The (010) surface of TiRuO4 (space group Cmmm) (13.3 Å film) was studied in DFT-PBE, where its surface energy γ equals 0.49 J/m2.
Within PBE+D4, the (100) surface plane of strontium silicide (SrSi) (space group Cmcm, No. 63) (4.7 Å thick film) (remark: doubtful: it includes the strain energy of another functional's geometry) is found to have a surface energy γ of 0.93 J/m2.
RuRhAgAl intermetallic (space group F-43m, No. 216) was studied in PET-OMat-S (machine-learned potential), where its formation energy equals -0.04 eV/atom.
The (010) surface plane of Al2In2BP5 (space group Cm, No. 8) (7.7 Å thick film) was studied in HSE06@PBE, where its calculated energy gap equals 1.97 eV.
Within DFT-PBEsol, the (110) surface of CoTi (space group Pm-3m) (4.2 Å film) (remark: doubtful) is found to have a density of electronic states g(E) within roughly 0.2 eV on either side of the Fermi level of 0.952 states/eV per atom.
The (11-20) surface of Ga2NP (space group R3m) (7.1 Å film) was studied in DFT-PBEsol, where its CBM depth below vacuum equals 4.41 eV.
Within rev-vdW-DF2, a sheet of 2H-WSSe (space group P63mc) (1 layer) (remark: doubtful) is found to have a CBM effective mass of 0.69 m₀.
Within DFT-PBEsol, the point defect V_{Ti}⁰ in rutile TiO2 (simulation box of 24 atoms) (remark: doubtful: the moment doesn't fit the electron count, so bands are partly filled on this k-mesh) is found to have a calculated widest band gap in the vicinity of the Fermi level of 2.098 eV and a calculated highest occupied to lowest unoccupied eigenvalue gap of 0.000 eV. Measurements on undoped TiO2 (rutile, P42/mnm) find a band gap of 3.06 eV (298 K).
β-FeB was studied in PET-OMat-S (machine-learned potential), where its formation energy equals -0.37 eV/atom. When it is measured, the formation enthalpy is -71.2 kJ/mol, or -0.369 eV/atom (orthorhombic).
The point defect Hf_{W} in ordered W0.4Mo0.6N (space group P-6m2, No. 187) (x_Hf = 12.5%) was studied in DFT-PBEsol, where its lattice parameter along the a axis equals 2.859 Å, its lattice parameter c equals 14.21 Å, its avg. dopant–NN distance (6 neighbors) equals 2.208 Å and its relative change in mean atomic volume equals 0.613 %.
The (110) surface of B2 NiAl (space group Pm-3m) (4.0 Å film) was studied in DFT-PBEsol, where its E_vac − EF equals 4.84 eV. Experiment gives the (110) surface of NiAl (Pm-3m) a work function of 4.81 eV (CsCl structure (B2), (110) face, photoemission low-energy cutoff).
The point defect V_{Pd}⁰ in calcium palladium silicide (CaPd2Si2) (space group I4/mmm, No. 139) (relative to the pure elements, supercell of 25 atoms) was studied in DFT-PBEsol, where its defect formation enthalpy ΔHf equals 2.20 eV.
The point defect V_{O}⁰ in MgH4O2Cl2 (space group C2/m, No. 12) (simulation box of 36 atoms) was studied in DFT-PBE, where its average outward breathing displacement of the defect's nearest neighbours equals -0.635 Å and its displacement d_max of the most displaced host atom equals 0.656 Å.
Within r2SCAN+rVV10, an atomically thin sheet of ordered Zr0.5Ti0.5PCl (space group Pm, No. 6) (3-layer) (remark: doubtful) is found to have a CBM depth below vacuum of 5.91 eV.
Al5GaAs4Sb2 (space group Cm, No. 8) was studied in DFT-PBE, where its formation energy equals -0.35 eV/atom.
A sheet of InAlSe2 was studied in revTPSS (remark: doubtful), where its CBM depth below vacuum equals 3.96 eV.
Within DFT-PBE, the (111) surface plane of L12 PtNi3 (space group Pm-3m, No. 221) (6.3 Å thick film) is found to have a maximum site-projected spin moment of 0.856 μ_B.
Within DFT-PBE, a (110) film of PtGa (about 10 Å thick, with Mg for the outermost Ga) is found to have a calculated energy gap of 0.00 eV.
Within WC, the (110) surface plane of ordered CuIn0.5Al1.5 (space group Fmm2, No. 42) (6.5 Å thick film) is found to have an E_vac − EF of 4.27 eV.
Cr2Tl (space group I4/mmm) was studied in DFT-r2SCAN, where its volume per atom equals 14.9 Å^3/atom.
A sheet of GaSe (space group P-6m2) (4 layers) was studied in PBE+D3(BJ), where its hole effective mass mh* harmonically averaged over directions equals 1.790 m₀.
Within DFT-PBE, the (110) surface plane of alpha-Fe (7.9 Å thick film) is found to have a density of electronic states g(E) within roughly 0.2 eV on either side of the Fermi level of 1.224 states/eV per atom, a DOS spin polarization near EF of 20.02 % and a maximum site-projected spin moment of 2.483 μ_B.
ordered Sc0.5In0.5N (space group Pmmn, No. 59) was studied in HSEsol, where its calculated energy gap equals 2.91 eV.
Within DFT-HSE06, the (11-20) surface plane of ordered Hf0.5Ti0.5CoSb (space group R3m, No. 160) (8.4 Å thick film) is found to have a CBM depth below vacuum of 3.74 eV.